Calculated properties

We ran DD-r2SCANH on Al3As2Sb [I-4m2] ((001)-plane biaxial strain: -1.5%) and found that its calculated band gap is 1.77 eV. When TiSiC2 [Cm] is calculated with AM05 (remark: doubtful: it includes the strain energy of another functional's geometry), the formation energy from the elements is -0.05 eV per atom. When TiSi4C5 [I-4] ((001)-plane biaxial strain: +3.6%) is calculated with r2SCAN, the lowest optical phonon frequency at Γ (imaginary shown as negative) is 294.8 cm-1, the mean electronic dielectric constant ε_∞ is 8.978, the mean long-wavelength refractive index is 2.996 and the birefringence Δn (n_e − n_o) is -0.065. When KScSe2 [R-3m] is calculated with r2SCAN+D3(BJ)-ATM (remark: without LO-TO splitting), the highest-frequency Γ mode without LO–TO splitting is 283 cm-1. When ordered Mg0.75Zn0.25S [Cmmm] is calculated with PBEsol+D3, the cell volume per atom is 16.7 Å^3/atom. We ran r2SCAN on CuAu-ordered copper indium sulfide ((100)-plane biaxial strain: +1%) and found that its lattice constant c is 5.543 Å, its crystallographic density D_x is 4.688 g cm⁻³, its mean nearest-neighbour (NN) spacing is 2.366 Å, its shortest bond length from S to its first coordination sphere is 2.321 Å, its maximum distance from S to its first-shell neighbors is 2.500 Å and its lattice strain Δd/d_0 of the (100) planes is -0.786 %. In experiments on unstrained CuInS2 (chalcopyrite, I-42d), the density is 4.75 g/cm³. In experiments on unstrained CuInS2 (P-4m2), a = 3.932, c = 5.498 Å (single crystal, single-crystal X-ray diffraction). We ran rev-vdW-DF2 on MnGa2 [P6/mmm] and found that its D(E) averaged from about 0.4 eV below to about 0.4 eV above E_F is 0.678 states/eV per atom and its maximum site-projected spin moment is 3.371 μB. When Sn5SiC2 [R3m] is calculated with r2SCAN, the lowest optical phonon frequency at Γ (imaginary shown as negative) is 24.24 cm-1. When Ba2Sn3O8 [C2/m] ((001)-plane biaxial strain: +1.5%) is calculated with rigid-ion Morse (force field), the lowest optical phonon frequency at Γ (imaginary shown as negative) is 82.47 cm-1. We ran r2SCAN on gallium(III) selenide (Ga2Se3) [I41md] ((001)-plane biaxial strain: -1.2%) and found that its calculated band gap is 2.30 eV. As measured, unstrained Ga2Se3 (phase not stated) has a band gap of 1.9 eV. We ran r2SCAN+SOC on alpha-tungsten diphosphide and found that its D(E) averaged from about 0.2 eV below to about 0.2 eV above E_F is 0.266 states/eV per atom. We ran mBEEF on CaCo3SnGe [P-6m2] (remark: doubtful: it includes the strain energy of another functional's geometry) and found that its formation energy from the elements is -0.15 eV per atom.